Computed values

Compound, Symmetry, Case, Method, Remark, Result, observed
BeHgS2, Cm, -0.75% biaxial strain in the (001) plane, r²SCAN+D3(BJ)-ATM, -, mean clamped-ion dielectric constant 6.747; zero-frequency electronic refractive index (directional average) 2.598, -
BiScSe₃, "P2₁/m, No. 11", -, DFT-PBEsol, doubtful, "mean clamped-ion dielectric constant 12.02; isotropic average of the lattice thermal conductivity tensor at room temperature 1.888 W/m·K; mean phonon thermal conductivity κph at room temperature, excluding phonon-isotope scattering 1.895 W/m·K; zero-frequency electronic refractive index (directional average) 3.466", -
AgClSSr, "P4/nmm, No. 129", -, AK13, -, mean clamped-ion dielectric constant 4.405; zero-frequency electronic refractive index (directional average) 2.099, -
GaNa₃O₈P₂, "C2/m, No. 12", lattice parameters set to Na₃InP₂O₈ values, r²SCAN+D3(BJ)-ATM, -, mean clamped-ion dielectric constant 2.615; zero-frequency electronic refractive index (directional average) 1.617, -
NaCl-type baria, -, under 8 GPa, DFT-r2SCAN, -, mean clamped-ion dielectric constant 3.959; zero-frequency electronic refractive index (directional average) 1.990; birefringence (ne − no) 0.000, "BaO (Fm-3m) at ambient pressure: electronic permittivity = 3.9 (square of refractive index), refractive index = 1.98 (at 589 nm, made by fusion)"
chalcopyrite silver gallium disulfide, -, "biaxially strained by -4.5% in the (001) plane, cell otherwise fixed", DFT-r2SCAN, -, mean clamped-ion dielectric constant 6.366; zero-frequency electronic refractive index (directional average) 2.523, "unstrained AgGaS2 (I-42d): electronic permittivity = 5.7 (optical reflectivity); unstrained AgGaS2 (chalcopyrite, I-42d): refractive index = 2.4 (mid-infrared)"
Sr2ZrTiO6, Pm, -, DFT-r2SCAN, -, mean clamped-ion dielectric constant 3.218; zero-frequency electronic refractive index (directional average) 1.794, -
CaZrGeO5, C2/c, +0.8% biaxial strain in the (001) plane, DFT-r2SCAN, -, mean clamped-ion dielectric constant 3.614; zero-frequency electronic refractive index (directional average) 1.901, -
brownmillerite-type In₂O₅Sr₂, -, under biaxial strain of +2.4% in the (100) plane, DFT-PBEsol, doubtful, mean clamped-ion dielectric constant 4.376; zero-frequency electronic refractive index (directional average) 2.092, -
AlBiLiO₆Sc, "R3, No. 146", +3% [11̄00] uniaxial strain, SOGGA, -, mean clamped-ion dielectric constant 5.245; zero-frequency electronic refractive index (directional average) 2.290, -
PbSeTe₂Zn₂, "Cm, No. 8", lattice parameters set to PbCd₂SeTe₂ values, DFT-PBEsol, doubtful, mean clamped-ion dielectric constant 9.096; zero-frequency electronic refractive index (directional average) 3.016, -
LiSScTe, "P3m1, No. 156", -, DFT-PBEsol, doubtful, mean clamped-ion dielectric constant 8.312; zero-frequency electronic refractive index (directional average) 2.883, -
dialuminum trisulfide, "Cc, No. 9", -, DFT-r2SCAN, -, mean clamped-ion dielectric constant 4.518; zero-frequency electronic refractive index (directional average) 2.126, -
ThTlInF6, P-6, "+3% biaxial strain in the (0001) plane, other dimensions held", N12, -, mean clamped-ion dielectric constant 3.110; zero-frequency electronic refractive index (directional average) 1.763, -
AuGaSeS, C2, -, DFT-r2SCAN, -, mean clamped-ion dielectric constant 6.576; zero-frequency electronic refractive index (directional average) 2.564, -
MgZn2Se3, Cmc21, -, HLE16, -, mean clamped-ion dielectric constant 4.540; zero-frequency electronic refractive index (directional average) 2.131, -
Li2CaPbBr6, R3, -, AM05, -, mean clamped-ion dielectric constant 3.849; zero-frequency electronic refractive index (directional average) 1.962; birefringence (ne − no) -0.023, -
GaPPt₂Zr₂, "I4̄2d, No. 122", -, DFT-PBEsol, doubtful, "mean clamped-ion dielectric constant 17.98; isotropic average of the lattice thermal conductivity tensor at room temperature 7.504 W/m·K; κL (⊥ c, 300 K) 7.726 W/m·K; c-axis phonon thermal conductivity κph at room temperature 7.060 W/m·K; mean phonon thermal conductivity κph at room temperature, excluding phonon-isotope scattering 7.605 W/m·K; zero-frequency electronic refractive index (directional average) 4.241", -
BrCs₃F₂, "P3̄m1, No. 164", -, SOGGA11, -, mean clamped-ion dielectric constant 2.312; zero-frequency electronic refractive index (directional average) 1.520; birefringence (ne − no) 0.021, -
Cl₂HK, "C2/c, No. 15", -, DFT-r2SCAN, -, mean clamped-ion dielectric constant 2.237; zero-frequency electronic refractive index (directional average) 1.496, -
HfRhBi, F-43m, on the lattice of HfRhSb, DFT-r2SCAN, doubtful, mean clamped-ion dielectric constant 16.70; zero-frequency electronic refractive index (directional average) 4.086, -
AsAuK₂, "Cmcm, No. 63", -, DFT-PBEsol, doubtful, mean clamped-ion dielectric constant 7.622; zero-frequency electronic refractive index (directional average) 2.761, -
In₂Se₄Sr, "I422, No. 97", -, DFT-r2SCAN, -, mean clamped-ion dielectric constant 6.016; zero-frequency electronic refractive index (directional average) 2.453; birefringence (ne − no) 0.351, -
Sr6Bi3IBr2, C2/m, -, DFT-PBEsol, doubtful, mean clamped-ion dielectric constant 7.787; zero-frequency electronic refractive index (directional average) 2.791, -